With GFN1-xTB (tight binding), we obtain for SbGa4PAs4 in #8 (remark: without LO-TO splitting) a highest zone-center phonon frequency of 316 cm⁻¹.

Calculations on Nb3Mo2CN4 in #38 with SevenNet-0 (machine-learned potential) (remark: without LO-TO splitting) yield a highest zone-center phonon frequency of 534 cm⁻¹.

Calculations on wurtzite GaAs in #186 ((0001) plane strained biaxially by -0.75%) with Tersoff (force field) (remark: without LO-TO splitting) yield a highest zone-center phonon frequency of 354 cm⁻¹. As measured, GaAs (P63mc) has a highest zone-centre phonon of 267 cm⁻¹ (nanostructure, Raman scattering at room temperature).

With DFT (LDA), we obtain for Li2Ag4S3 in #164 (remark: without LO-TO splitting) a highest zone-center phonon frequency of 363 cm⁻¹.

With DFT (r2SCAN), we obtain for zinc-blende AlP in F-43m (remark: without LO-TO splitting) a highest zone-center phonon frequency of 439 cm⁻¹. In the lab, it shows a zone-centre TO phonon of 54.3 meV.

Calculations on Sb2Te3 in #166 ((0001) plane strained biaxially by +0.5%) with PBE+D3(BJ) (remark: without LO-TO splitting) yield a highest zone-center phonon frequency of 166 cm⁻¹. In experiments on unstrained Sb2Te3 (rhombohedral, R-3m), the highest zone-centre phonon is 165 cm⁻¹ (Raman spectroscopy).

With PET-MAD-S 1.6 (machine-learned potential), we obtain for Rb2CuBiF6 in #123 (remark: without LO-TO splitting) a highest zone-center phonon frequency of 380 cm⁻¹.

With DFT (r2SCAN), we obtain for ThCN in #12 ((100) plane strained biaxially by -1%) (remark: without LO-TO splitting) a highest zone-center phonon frequency of 1898 cm⁻¹.

Calculations on AuAg4In3 in P-6m2 with PET-OMat-S (machine-learned potential) (remark: without LO-TO splitting) yield a highest zone-center phonon frequency of 153 cm⁻¹.

With PET-OMAD-S (machine-learned potential), we obtain for GaAl2NP2 in #44 (remark: without LO-TO splitting) a highest zone-center phonon frequency of 683 cm⁻¹.

With EAM (force field), we obtain for Co3Cu in #12 (remark: without LO-TO splitting) a highest zone-center phonon frequency of 309 cm⁻¹.

Calculations on a two-dimensional (2D) nanosheet of GeSe (-1.5% in-plane biaxial strain) with PET-OMAD-S (machine-learned potential) (remark: without LO-TO splitting) yield a highest zone-center phonon frequency of 222 cm⁻¹.

Calculations on Ni3SeO6 in #146 with PET-OMat-S (machine-learned potential) (remark: without LO-TO splitting) yield a highest zone-center phonon frequency of 627 cm⁻¹.

With MACE-MPA-0 (machine-learned potential), we obtain for NbP in #109 (external pressure of 7.5 GPa) (remark: without LO-TO splitting) a highest zone-center phonon frequency of 308 cm⁻¹. Experiment gives NbP (non-centrosymmetric body-centred tetragonal (NbAs type), I41md) at ambient pressure a highest zone-centre phonon of 389.2 cm⁻¹ (single crystal, 300 K, polarized micro-Raman).

Calculations on NiSbTe4 in #10 with PET-OMat-S (machine-learned potential) (remark: without LO-TO splitting) yield a highest zone-center phonon frequency of 187 cm⁻¹.

With DFT (PBE), we obtain for MgZnO2 in P-4m2 (+1.5% shear strain between [100] and [001]) (remark: without LO-TO splitting) a highest zone-center phonon frequency of 518 cm⁻¹.